Calculated properties

TaNbO₅ (space group Pm, monoclinic) by HSE06@PBE => calculated VBM–CBM gap 3.65 eV
marcasite-type cobalt ditelluride by LDA => DOS near EF (about ±0.2 eV) 0.871 states/eV per atom
MgSnO₂ (space group Imma, orthorhombic), +1.5% uniaxial strain along [010] by PBE+D3(BJ) => volume 16.5 Å³/atom
Cs₂PdC₂ (space group P3̄m1, trigonal) by PBE+rVV10L (remark: without LO-TO splitting) => ω_max(Γ) 1815 cm-1; vs expt.: highest zone-centre phonon 1841 cm⁻¹ (powder, Raman)
TiGe (space group F4̄3m, cubic) by GGA-PBEsol => volume 23.9 Å³/atom
HfSi₃O₈ (space group C2, monoclinic) by GGA-PBE => me* 0.59 mₑ
Sc2O3 (space group P-3m1) by GGA-PBEsol => formation energy -3.53 eV/atom; vs expt.: Sc2O3 (Ia-3): formation enthalpy -1908.7 kJ/mol (298 K)
GeSi₂C₂Sn (space group Imm2, orthorhombic) by GGA-PBEsol => a-axis lattice constant 3.110 Å, b-axis length 11.40 Å, c-axis length 4.981 Å, density ρ 5.106 g/cm³, mean NN distance 2.043 Å
SmVB₄ (space group Pbam, orthorhombic) by GGA-PBE => volume 10.4 Å³/atom
YCdSn2 (space group Amm2) by LAK => calculated VBM–CBM gap 0.00 eV
cubic perovskite barium titanium oxide by CHGNet 0.3.0 (machine-learned potential) => volume 13.2 Å³/atom; vs expt.: volume 12.87 Å³/atom (diffraction)
MgZnTe₂ (space group P3m1, trigonal), -1% biaxial strain in the (0001) plane by GGA-PBE => volume 31.6 Å³/atom
Mg₅Zn₃O₈ (space group R3m, rhombohedral), +1% biaxial strain in the (0001) plane by GGA-PBE => a-axis lattice constant 3.042 Å, c-axis length 60.07 Å, density ρ 4.611 g/cm³, mean NN distance 2.148 Å, shortest bond length from O to its first coordination sphere 2.118 Å, longest center-to-vertex distance in the O coordination polyhedron 2.213 Å
Ta3WMo4N4 (space group P4mm), -1.5% biaxial strain in the (001) plane by LDA => calculated VBM–CBM gap 0.00 eV
NbWCN (space group Fdd2, orthorhombic) by SevenNet-l3i5 (machine-learned potential) => volume 10.9 Å³/atom
PtNi₃GeSi₃ (space group Pm, monoclinic), +2% biaxial strain in the (010) plane, other dimensions held by GGA-PBE => DOS near EF (about ±0.2 eV) 0.335 states/eV per atom, E_strained − E_unstrained 11.03 meV atom⁻¹, average in-plane normal stress (+ tensile, − compressive) 6.321 GPa
CaF2-type cobalt disilicide, -0.5% biaxial strain in the (111) plane by SevenNet-l3i5 (machine-learned potential) (remark: without LO-TO splitting) => ω_max(Γ) 304 cm-1
BaSrHf2O6 (space group R3m), on the lattice of BaSrTi2O6 by rSCAN => calculated direct band gap 4.502 eV
SrTiO₃ (strontium titanium oxide) (space group Amm2, orthorhombic), on the lattice of BaTiO3 by GGA-PBEsol => wavenumber of the lowest-lying optical phonon at the Brillouin zone centre (negative if imaginary) -82.79 cm-1, average electronic part of the relative permittivity 5.605, directionally averaged long-wavelength refractive index 2.368; vs expt.: unstrained SrTiO3 (Pm-3m): refractive index 2.41 (visible light); unstrained SrTiO3 (cubic perovskite, Pm-3m): electronic permittivity 5.1 (single crystal, ellipsometry)
Al5InGa2Sb2As6 (space group Pm), -2% uniaxial strain along [010] by r2SCAN+rVV10 => calculated VBM–CBM gap 0.97 eV
HfO2, sheet by GGA-PBE (remark: doubtful) => mean NN distance 1.958 Å, geometric thickness (center to center of the outermost atoms) 4.238 Å, a-axis lattice constant 4.838 Å, b-axis length 5.855 Å, mean distance between the hafnium site and the 4 closest atoms 2.012 Å
GaAlN₂ (space group P3m1, trigonal), -2.25% uniaxial strain along [0001] by GGA-PBE (remark: without LO-TO splitting) => ω_max(Γ) 708 cm-1
Si₇C₆Ge (space group R3m, rhombohedral), at 4 GPa by LDA => DOS near EF (about ±0.4 eV) 0.130 states/eV per atom
Ta₈Nb₂Ge₅ (space group C2/m, monoclinic) by SevenNet-0 (machine-learned potential) => polycrystalline shear modulus in the Voigt-Reuss-Hill approximation 34.13 GPa, VRH Young's modulus 96.29 GPa